DFT results

Compound	Symmetry	Functional	Result	measured
MnMg6CaO8	P4/mmm	r2SCAN+U shifted to the HSE06 gap	ordinary index no at 589 nm (E ⊥ c) 1.81; nc(589 nm) 1.80	-
PuLaNa2O6	P21/c	r2SCAN shifted to the HSE06 gap	n(589 nm) at 13° from the a axis 2.23; refractive index at 22° from [001] at a wavelength of 589 nm 2.24; refractive index for 589 nm light polarised parallel to the b-axis 2.25	-
C30H15IN9	P1	r2SCAN+rVV10 shifted to the HSE06 gap	refractive index at 41° from [001] at a wavelength of 589 nm 0.57; index of refraction at 589 nm approximately perpendicular to the bc-plane 1.47; 589 nm refractive index along an indicatrix axis inclined at 28° to b 2.11	-
GaSrRbF6	P312	r2SCAN shifted to the HSE06 gap	ordinary index no at 589 nm (E ⊥ c) 1.39; nc(589 nm) 1.37	-
high-temperature LaBO3	-	r2SCAN shifted to the HSE06 gap	refractive index at 23° from [001] at a wavelength of 589 nm 1.75; refractive index for 589 nm light polarised parallel to the b-axis 1.84; n(589 nm) at 41° from the a axis 1.87	LaBO3 (Pnma): refractive index 1.8 (powder, at 589 nm, least principal value, grain immersion in white light)
K6PuO6	R-3	r2SCAN shifted to the HSE06 gap	ordinary index no at 589 nm (E ⊥ c) 1.81; nc(589 nm) 1.80	-
Mo2InO7F	P2/c	r2SCAN shifted to the HSE06 gap	n(589 nm) at 9° from the a axis 2.14; refractive index for 589 nm light polarised parallel to the b-axis 2.15; index of refraction at 589 nm almost perpendicular to the ab-plane 2.18	-
C9H20LiN3O2S	P-1	r2SCAN+rVV10 shifted to the HSE06 gap	refractive index at 61° from [001] at a wavelength of 589 nm 1.55; 589 nm refractive index along an indicatrix axis inclined at 22° to b 1.57; refractive index at 34° from [001] at a wavelength of 589 nm 1.70	-
C5H3ClCuN2O2	Pbcm	r2SCAN+rVV10 shifted to the HSE06 gap	refractive index for 589 nm light polarised parallel to the a-axis 1.83; refractive index for 589 nm light polarised parallel to the b-axis 1.72; nc(589 nm) 2.06	-
NH4CsI2	I41/amd	r2SCAN shifted to the HSE06 gap with spin–orbit coupling	ordinary index no at 589 nm (E ⊥ c) 1.76; nc(589 nm) 1.74	-
FeSb4	C2221	r2SCAN shifted to the HSE06 gap	refractive index for 589 nm light polarised parallel to the a-axis 5.31; refractive index for 589 nm light polarised parallel to the b-axis 5.12; nc(589 nm) 5.30	-
TlIn4I5	R-3m	r2SCAN+rVV10 shifted to the HSE06 gap	ordinary index no at 589 nm (E ⊥ c) 3.08; nc(589 nm) 3.07	-
TlK2CsI4	P2/m	r2SCAN+rVV10 shifted to the HSE06 gap	index of refraction at 589 nm approximately perpendicular to the bc-plane 1.91; refractive index for 589 nm light polarised parallel to the b-axis 1.92; refractive index at 9° from [001] at a wavelength of 589 nm 1.94	-
CsCuZrBr6	C2	r2SCAN+rVV10 shifted to the HSE06 gap	refractive index at 6° from [001] at a wavelength of 589 nm 1.92; index of refraction at 589 nm approximately perpendicular to the bc-plane 2.02; refractive index for 589 nm light polarised parallel to the b-axis 2.08	-
Ag2RaO4	I41/a	r2SCAN shifted to the HSE06 gap	ordinary index no at 589 nm (E ⊥ c) 2.60; nc(589 nm) 3.12	-
RhNbS4	Pmn21	r2SCAN+rVV10 shifted to the HSE06 gap	refractive index for 589 nm light polarised parallel to the a-axis 3.70; refractive index for 589 nm light polarised parallel to the b-axis 4.38; nc(589 nm) 3.29	-
KMgAs	P4/nmm	r2SCAN+rVV10 shifted to the HSE06 gap	ordinary index no at 589 nm (E ⊥ c) 2.94; nc(589 nm) 2.79	-
Rb2Fr3IO6	C2/m	r2SCAN shifted to the HSE06 gap	index of refraction at 589 nm approximately perpendicular to the bc-plane 1.83; refractive index for 589 nm light polarised parallel to the b-axis 1.85; refractive index at 5° from [001] at a wavelength of 589 nm 1.86	-
OsLiO2F2	P21/c	r2SCAN shifted to the HSE06 gap	index of refraction at 589 nm approximately perpendicular to the bc-plane 2.81; refractive index for 589 nm light polarised parallel to the b-axis 4.15; refractive index at 5° from [001] at a wavelength of 589 nm 5.68	-
Ba3Bi2(PO4)4	C2/c	r2SCAN shifted to the HSE06 gap	index of refraction at 589 nm approximately perpendicular to the bc-plane 1.79; refractive index at 3° from [001] at a wavelength of 589 nm 1.83; refractive index for 589 nm light polarised parallel to the b-axis 1.84	-
KZnGaCl4	P21/m	r2SCAN+rVV10 shifted to the HSE06 gap	refractive index for 589 nm light polarised parallel to the b-axis 1.83; n(589 nm) at 38° from the a axis 1.86; refractive index at 19° from [001] at a wavelength of 589 nm 1.90	-
defect chalcopyrite Ga2CdSe4	-	r2SCAN+rVV10 shifted to the HSE06 gap	ordinary index no at 589 nm (E ⊥ c) 2.78; nc(589 nm) 2.77	-
Ba2EuI6	P-62m	r2SCAN+rVV10 shifted to the HSE06 gap	ordinary index no at 589 nm (E ⊥ c) 2.03; nc(589 nm) 2.01	-
AgFeSe2O6	Pna21	r2SCAN+U shifted to the HSE06 gap	refractive index for 589 nm light polarised parallel to the a-axis 2.05; refractive index for 589 nm light polarised parallel to the b-axis 2.14; nc(589 nm) 2.10	-